Simulation summary

r2SCAN predicts that NpF3 (P63/mmc) has a volume of 13.2 Å³/atom.
PBEsol gives LiNbO3-type ZnGeO3 a volume of 9.6 Å³/atom.
r2SCAN gives Ba2GaNbO6 (P4/mmm) (-2.4% uniaxial strain along [100]) a volume of 13.2 Å³/atom.
PET-OMat-S (machine-learned potential) predicts that HfTaO4 (C2/m) has a volume of 14.0 Å³/atom.
PBEsol predicts that CaNi2Pd2Al6 (Amm2) has a volume of 15.5 Å³/atom.
SCAN+rVV10 gives Ni2P (I4/mcm) a volume of 11.3 Å³/atom. In experiments on Ni2P (P-62m), the volume is 11.17 Å³/atom (diffraction).
rev-vdW-DF2 gives YHfIr2 (P4/mmm) a volume of 18.6 Å³/atom.
r2SCAN gives Hf2Ti2PdCu (Cmmm) (-1.2% isotropic strain within the (001) plane) a volume of 17.2 Å³/atom.
SevenNet-l3i5 (machine-learned potential) gives Pb2CdSnTe4 (P2/m) a volume of 33.0 Å³/atom.
PET-OMat-S (machine-learned potential) gives Co4Pd3Fe2 (C2/m) a volume of 12.7 Å³/atom.
r2SCAN predicts that Na3Mn2BiO6 (C2) (+0.75% biaxial strain in the (001) plane) has a volume of 12.3 Å³/atom.
LDA predicts that CoNi3SiGe (P3m1) has a volume of 10.6 Å³/atom.
r2SCAN predicts that YGe3 (Cmcm) (-1% isotropic strain within the (100) plane) has a volume of 20.4 Å³/atom.
r2SCAN gives Au4In3Sb3 (P3m1) (-1% biaxial strain in the (0001) plane) a volume of 24.0 Å³/atom.
r2SCAN gives Zn3S2Se (P63mc) (at 2 GPa) a volume of 20.1 Å³/atom.
HSE06+D3 predicts that SeS (P1) has a volume of 29.0 Å³/atom.
PBEsol gives Rb2SnCl4I2 (I4/mmm) a volume of 33.5 Å³/atom.
HSE06 predicts that AgCdAlTe3 (Cm) (+0.8% isotropic strain within the (001) plane) has a volume of 32.6 Å³/atom.
r2SCAN predicts that MgAu2SnSe4 (I-4) has a volume of 27.0 Å³/atom.
PBEsol gives Ga3Sb2 (R-3m) a volume of 22.4 Å³/atom.
mBEEF gives MgIn2 (I4/mmm) a volume of 23.6 Å³/atom.
r2SCAN gives Ca4Bi4O8IBr3 (Cm) (-1% isotropic strain within the (010) plane) a volume of 20.1 Å³/atom.
r2SCAN gives FeCo3Ni3 (P63/m) (-3.6% isotropic strain within the (0001) plane) a volume of 10.2 Å³/atom.
B1WC gives Sr4SO3 (P-43m) a volume of 24.2 Å³/atom.
r2SCAN gives Co4FePtNi12 (P-1) (uniaxial strain ε = +1% along [100]) a volume of 11.0 Å³/atom.
HSE06 gives C24H56BiI9N4 (P-1) (remark: doubtful: the cell may not be fully relaxed) a volume of 13.9 Å³/atom. Experiment gives it a volume of 12.49 Å³/atom (290 K, diffraction).
PBEsol predicts that Cr3Si-type Nb3Si (uniaxial strain ε = +1.6% along [001]) has a volume of 16.3 Å³/atom. In the lab, unstrained Nb3Si (Pm-3m) shows a volume of 18.79 Å³/atom (diffraction).
SevenNet-0 (machine-learned potential) gives Ti3NbFe2 (P4/mmm) a volume of 14.6 Å³/atom.
rVV10 gives NaLiTa2S4 (P-3m1) a volume of 17.0 Å³/atom.
PET-OMat-S (machine-learned potential) gives Mg3CdWO6 (R3m) a volume of 13.3 Å³/atom.
HISS gives HfPd9Sn2 (P4/mmm) a volume of 15.8 Å³/atom.
r2SCAN predicts that tetragonal AgInS2 has a volume of 24.6 Å³/atom. Experiment gives it a volume of 24.16 Å³/atom (diffraction).